Computed values

## HfVO4 in Cmmm, no. 65, -1.5% uniaxial strain along [001]
r²SCAN results
magnetic moment per atom: 0.2 μB per atom

## h-BN in P63/mmc, -1% uniaxial strain along [1-100]
rev-vdW-DF2 results
volume per atom: 9 Å3/atom
experiment: unstrained BN (P63/mmc): volume = 9.04 Å³/atom (diffraction)

## InAl2NSb2 in I-4m2
GGA-PBEsol results
calculated energy band gap: 0.0 eV

## Ba3MnIrO6 in R-3c
PBE+U results
maximum local spin moment: 4.510 Bohr magnetons